First-principles data

FeTa8 (space group R-3, #148) by r2SCAN => net magnetic moment μ 0.0 Bohr magnetons per atom
beta-BeO by DD-RSH-CAM => calculated electronic band gap 11.3 eV; vs experiment: BeO (wurtzite, P63mc): band gap = 10.6 eV
Ag2GeSe2S (space group Cmc21) by HSE06+D3 => calculated minimum direct band gap 1.47 eV, calculated band gap in the presence of spin-orbit coupling 1.17 eV, crystallographic density Dx 5.66 g/cc, decomposition energy (negative if stable) 33 meV per atom
chalcopyrite AgAlS2 (space group I-42d) by r2SCAN+rVV10, without spin-orbit coupling, at 300 K => conduction-band density of states effective mass 0.24 m0, hole density-of-states effective mass 6.36 m0
CrB-type NbB (space group Cmcm, #63) by r2SCAN => volume per atom 11 Å3/atom; vs experiment: volume = 11.39 Å³/atom (diffraction)
3R-TaSe2 (space group R3m, #160) by r2SCAN+rVV10 => crystallographic density Dx 8.38 g/cc, decomposition energy (negative if stable) -74 meV per atom, cohesive energy Ec 5.48 eV/atom; vs experiment: density = 8.6 g/cm³ (3R)
CdY3O (space group Pm-3m, #221), (111) surface plane by r2SCAN+rVV10 => work function 3.9 eV
CuTi4N2 (space group Cmcm, #63), (130) surface plane by r2SCAN => work function 3.9 eV
Ac2TeSe (space group R-3m), (10-14) surface by r2SCAN+rVV10 => work function 2.3 eV
CS14 (space group R-3m, #166), (12-32) surface plane by r2SCAN+rVV10 => E_surf 0.1 J m⁻²
CoFe14Mn (space group Cmmm, #65) by r2SCAN => elongation of the crystal's equilibrium form 1.003, flatness of the minimum-surface-energy crystal shape 1, Wulff-averaged surface energy 2.43 J m⁻², energy of formation of a 5 nm nanocrystal 0.224 eV/atom, degree of sphericity of the equilibrium crystal habit 0.97
TaMgLaSrO6 (space group P2_1, #4) by r2SCAN => crystallographic density Dx 6.90 g/cc, decomposition energy (negative if stable) -16 meV per atom, cohesive energy Ec 6.65 eV/atom